DFT results

1. Co7Ag (P-6m2), +2.4% uniaxial strain along [11-20], other dimensions held: PBEsol+DMFT largest lasting moment of a d shell in the paramagnet 1.006 μB, largest instantaneous moment of a d shell 1.670 μB, mass enhancement of the quasiparticles 2.751
2. Li2HgSiS2Se2 (Aem2): PBEsol formation energy -0.79 eV/atom
3. FeSn (C2/m), treated as non-magnetic: PBEsol theoretical band gap 0.00 eV; vs measured: FeSn (P6/mmm): band gap 0 eV (metallic, no gap)
4. Mo4Te5S3 (Cm): r²SCAN+rVV10 hole mass (harmonic mean over directions) 2.174 m_e
5. WMo2NbO8 (P2/m): r2SCAN volume 11.2 Å³/atom
6. Sc2Co3Si (P63/mmc): SOGGA density of states within about 0.4 eV of the Fermi level 0.980 states/eV per atom
7. SrB6 (Pm-3m), -2.25% uniaxial strain parallel to [110]: AM05 volume 10.3 Å³/atom
8. Co2AlSi (Fm-3m), spins alternating (001) planes: r2SCAN density of states within about 0.4 eV of the Fermi level 0.361 states/eV per atom, largest spin moment on one atom 0.799 μB, energy relative to the ferromagnetic start 57.18 meV per Co atom
9. Co2Ag2Cu (I4mm): HSE06 net magnetic moment 0.81 μB/atom
10. VNi2Al (P4/mmm): r2SCAN density of states within about 0.2 eV of the Fermi level 0.888 states/eV per atom, mean Fermi velocity 3.290 10⁵ m/s
11. ZrTi2WC4 (C2/m): PBEsol formation energy -0.71 eV/atom
12. ordered In0.2Al0.8P0.8As0.2 (I-4): r2SCAN lattice constant a 8.838 Å, lattice constant c 5.598 Å, density 3.202 g/cm³, mean distance to the nearest neighbour 2.394 Å
13. PbCdTe2 (C2/m): PBEsol volume 30.1 Å³/atom
14. La2RhCuB2N2 (P-4m2): r2SCAN density 7.452 g/cm³, mean distance to the nearest neighbour 1.916 Å, lattice constant a 3.759 Å, lattice constant c 7.790 Å, mean distance from the Cu site to its 4 nearest neighbours 2.244 Å
15. Ga4SiC4 (P63mc): SevenNet-l3i5 (machine-learned potential) volume 12.1 Å³/atom
16. HfGeSi2O8 (Pm): DD-r²SCANH theoretical smallest direct gap 4.772 eV